At the PBEsol level, Fe2CoPd [P4/mmm, No. 123] (using the Fe2CoNi cell parameters) (remark: doubtful) shows a net magnetization of 1.62 μB/atom. At the PBEsol level, Ga4P3As [R3m] shows an atomic volume of 20.7 Å3/atom. According to r2SCAN+D3(BJ), AlB3P4 [Imm2] has a formation energy of 0.05 eV/atom. According to r2SCAN, NbSi2C3 [P3m1, No. 156] (using the TiSi2C3 cell parameters) has a calculated electronic band gap of 0.00 eV. According to LDA, SnGe7Se8 [Cm] has an effective mass of electrons of 0.20 mₑ. At the PBE level, BaSrHf2O6 [Imm2, No. 44] shows a calculated electronic band gap of 3.85 eV. According to GLLB-SC, Cd2SeSO8 [Amm2, No. 38] (-0.8% equibiaxial strain in (001)) has an effective mass of electrons of 0.48 mₑ. According to PBE+U, TlFeSe2O8 [P321, No. 150] has a net magnetization of 0.42 μB/atom. At the LAK level, LaBiAl2O6 [P4/mmm, No. 123] (remark: doubtful: it includes the strain energy of another functional's geometry) shows a formation energy of -2.94 eV/atom. According to PBEsol, LiBS2 [P3m1, No. 156] (remark: doubtful: the k-points may have missed a band edge, or a crossing of bands) has an effective mass of electrons of 0.40 mₑ. According to MACE-MPA-0 (machine-learned potential), Ti4S7Te [R3m, No. 160] (remark: without LO-TO splitting) has a highest Γ-point phonon frequency of 344 1/cm. At the PBE level, TaNbO5 [Pmn21] (+0.8% biaxial strain in the (001) plane) shows a strain energy E_s of 1.234 meV per atom and a half-trace of the in-plane stress tensor (compression negative) of 1.997 GPa. At the PBE+D3(BJ) level, HfMoS4 [Pm, No. 6] (-2% equibiaxial strain in (001)) shows an atomic volume of 18.2 Å3/atom. According to PBEsol, diamond cubic Si [Fd-3m] has a bulk modulus K of 94 GPa. Experiment gives it a bulk modulus of 98 GPa (isothermal). According to PBE, In3ScO6 [R3, No. 146] (using the In3AlO6 cell parameters) has a calculated electronic band gap of 2.48 eV. At the PBE level, Bi2FeScO6 [R3, No. 146] shows an atomic volume of 13.6 Å3/atom. At the PBE level, Ag3NbSe4 [P-43m, No. 215] (remark: without LO-TO splitting) shows a highest Γ-point phonon frequency of 274 1/cm. According to PET-OMat-S (machine-learned potential), Ga2SbAs [Pmn21, No. 31] has a formation energy of -0.22 eV/atom. According to SevenNet-0 (machine-learned potential), InGa3P4 [Amm2, No. 38] (using the InGa3As4 cell parameters) (remark: without LO-TO splitting) has a highest Γ-point phonon frequency of 297 1/cm. At the LDA level, ZrPtS4 [P2/m, No. 10] (using the TiPtS4 cell parameters) shows a calculated electronic band gap of 0.30 eV. At the HSE06@PBE level, BiSbSe3 [Cc] (-2% biaxial strain in the (100) plane) shows a calculated direct band gap of 1.585 eV. At the TPSS level, SnPtS2Te2 [P2/m] (-1.5% biaxial strain in the (001) plane) shows a density of states within about 0.2 eV of the Fermi energy of 0.244 states/eV per atom. According to PBE, GaP [R-3m, No. 166] (-2.4% equibiaxial strain in (10-10)) has an a-axis length of 3.896 angstrom, a lattice parameter c of 18.84 angstrom, a density of 4.129 g/cm³, an avg. NN distance r_NN of 2.281 angstrom, a shortest Ga nearest-neighbour distance of 2.371 angstrom and a maximum first-shell Ga–neighbour separation r_max of 2.433 angstrom. Experimentally, unstrained GaP (F-43m) has a density of 4.1297 g/cm³ (single crystal, 300 K). At the PBE level, matlockite-type BaFCl [P4/nmm, No. 129] (ε_biax = +2.4% in the (001) plane, all other strains zero) (remark: without LO-TO splitting) shows a highest Γ-point phonon frequency of 255 1/cm. At the AM05 level, CdZnSe2 [P-4m2, No. 115] shows a m_h* (harmonic average over directions) of 0.180 mₑ. According to PBEsol, Ti2AgCu [P4mm, No. 99] (+1.5% equibiaxial strain in (001)) (remark: doubtful: it includes the strain energy of another functional's geometry) has a strain energy E_s of 8.660 meV per atom. At the PBE+D3(BJ) level, rock-salt CsI shows an effective mass of electrons of 0.35 mₑ. Experimentally, CsI (CsCl type, Pm-3m) has an electron mass of 0.42 m_e (band mass, not polaron mass). According to PET-OMat-S (machine-learned potential), Y3Pt4 [R-3, No. 148] has a formation energy of -1.21 eV/atom. At the PBE level, L10 NiFe [P4/mmm] (-0.5% biaxial strain in the (001) plane) shows an atomic volume of 11.3 Å3/atom. Experiment gives unstrained NiFe (P4/mmm) a volume of 11.49 Å³/atom (diffraction). At the PBE+U level, EuAu3In3 [Pmmn] shows a largest single-site spin moment (m_max) of 6.740 Bohr magnetons. At the MACE-MPA-0 (machine-learned potential) level, Mg2Cd2O3S [P4/mmm, No. 123] (remark: without LO-TO splitting) shows a highest Γ-point phonon frequency of 585 1/cm. At the Stillinger-Weber (force field) level, ZnHgSeTe [Pmm2, No. 25] (-1% equibiaxial strain in (100)) shows a lowest Γ-point phonon frequency excluding acoustic modes (imaginary reported as negative) of 78.82 1/cm.